Ga2ZnTi (#123); HSE06; average DOS within approximately ±0.2 eV of the Fermi level: 0.226 states/eV per atom; mean carrier speed at the Fermi energy: 8.268 10⁵ m/s
zinc-blende BeS (#216), under biaxial strain of -2% in the (110) plane; PBEsol; mean atomic volume: 13.8 Å³ per atom
AlSc2Mg (#225), at the lattice parameters of MgY2Al; HSE06; calculated electronic band gap: 0.00 eV
Ba2Li2PAs (#187); PBEsol; θ_D^el: 295.5 K
La2Pd2PBiO2 (#99), at 2.5 GPa; r2SCAN; lattice parameter along the a axis: 4.218 angstrom; cell length c: 8.625 angstrom; crystallographic density D_x: 8.254 g/cm³; nearest-neighbor distance averaged over all atoms: 2.422 angstrom; shortest La–neighbor distance in the first coordination shell: 2.371 angstrom; longest center-to-vertex distance in the La coordination polyhedron: 2.424 angstrom
Na2ThSb2 (P-3m1); r2SCAN+D3(BJ)-ATM+SOC; mean atomic volume: 31.2 Å³ per atom
alpha-Zr2N2S, -1.6% [0001] uniaxial strain; M06-2X; calculated electronic band gap: 4.01 eV [experiment: Zr2N2S (P63/mmc): optical gap 2.9 eV (film, nanostructure, 99 nm, ellipsometry)]
Ac3O4Br (#123); TASK; calculated minimum vertical band gap: 4.728 eV
SrAs2Se2S2 (#1); r2SCAN; static dielectric constant κ: 18.0
RbIBr2 (R-3m); HSE06; mean atomic volume: 39.9 Å³ per atom
CaCo3B2 (P6/mmm); LDA; average DOS within approximately ±0.2 eV of the Fermi level: 0.337 states/eV per atom
InAlSn2 (P4/mmm); HSE06 (remark: doubtful: it relaxed to a cell whose proportions differ from the given one's by over 8%); mean atomic volume: 24.8 Å³ per atom
RuLaNaH6 (#216); r2SCAN; frequency of the lowest Γ-point optical mode (negative values denote imaginary frequencies): 154.3 1/cm; average electronic part of the relative permittivity: 4.910; orientationally averaged refractive index in the long-wavelength limit: 2.216; signed birefringence (n_ε − n_ω): 0.000
NbHf3C2N2 (#123); PBEsol; frequency of the lowest Γ-point optical mode (negative values denote imaginary frequencies): 108.6 1/cm; phonon-induced electrical resistivity parallel to the basal plane at 300 K: 21.94 μΩ-cm; phonon contribution to the c-axis resistivity at 300 K: 30.38 μΩ-cm; λ: 0.738; electronic mean free path at T = 300 K: 4.521 nm
CuNiZr4 (#97); MACE-MPA-0 (machine-learned potential); mean atomic volume: 19.0 Å³ per atom
ZrS2 (#186), uniaxial [0001] strain of +3.6%, laterally clamped; rev-vdW-DF2; calculated electronic band gap: 1.04 eV [experiment: unstrained ZrS2 (1T, P-3m1): band gap 1.68 eV]
CuAg2SbS4 (#121); r2SCAN+SOC; mean atomic volume: 22.4 Å³ per atom
AlCuS2 (#194), +2.4% [11-20] uniaxial strain; PBEsol; frequency of the lowest Γ-point optical mode (negative values denote imaginary frequencies): 22.94 1/cm; average electronic part of the relative permittivity: 6.995; orientationally averaged refractive index in the long-wavelength limit: 2.645 [experiment: unstrained AlCuS2 (chalcopyrite, I-42d): refractive index 2.4]
Al2Zn2La (#139); WC; mean atomic volume: 19.3 Å³ per atom [experiment: volume 20.29 Å³/atom (diffraction)]
Al3CuMg3Si2 (#189); TM; formation energy from the elements: -0.13 eV/atom
Zr3S2Se4 (#164), under biaxial strain of -1% in the (0001) plane; rVV10+SOC (remark: without LO-TO splitting); maximum zone-center phonon frequency (no LO-TO splitting): 313 1/cm
Ge, at 2 GPa; PET-OMAD-S (machine-learned potential); orientation-averaged phonon thermal conductivity at 300 K: 44.97 W/m-K; direction-averaged lattice contribution to the thermal conductivity at 300 K with every element isotopically pure: 50.22 W/m-K [experiment: Ge (Fd-3m) at ambient pressure: thermal conductivity 59.9 W/(m K) (near room temperature)]
BiCuOTe (#129), +0.75% [100] uniaxial strain; PBEsol (remark: without LO-TO splitting); maximum zone-center phonon frequency (no LO-TO splitting): 376 1/cm
AgNa2RbO2 (#58); PBEsol; θ_D^el: 262.6 K
H2InBr5 (P1); LDA; harmonic mean of the directional hole effective masses: 1.337 m_0
Ga4In2P3As3 (#156); PBEsol; second-order elastic constant C44: 34.35 GPa; VRH Poisson's ratio: 0.263; Vickers hardness (empirical model): 5.849 GPa; speed of sound (longitudinal, polycrystalline): 4.938 km s⁻¹; shear sound speed (polycrystalline): 2.799 km s⁻¹; θ_D^el: 325.2 K
ScGaCO (R-3m); SevenNet-0 (machine-learned potential); frequency of the lowest Γ-point optical mode (negative values denote imaginary frequencies): 80.28 1/cm
Rb3K3Hg3TeSe2 (Imm2); HSE06 (remark: doubtful: it includes the strain energy of another functional's geometry); RbKHgTe–RbKHgSe mixing energy (F-43m endmembers as reference): -0.155 meV/atom
LaTi2Ga2 (I4/mmm), on the lattice of LaSc2Ga2; r2SCAN (remark: without LO-TO splitting); maximum zone-center phonon frequency (no LO-TO splitting): 195 1/cm
Al2InScN4 (#12), at 4 GPa; HSE06; calculated electronic band gap: 3.21 eV
ZnLaSi (#187), under biaxial strain of +1% in the (0001) plane; PET-OMAD-S (machine-learned potential); frequency of the lowest Γ-point optical mode (negative values denote imaginary frequencies): 78.51 1/cm
ZnSbInS4 (#74); r2SCAN (remark: doubtful); harmonic mean of the directional hole effective masses: 0.765 m_0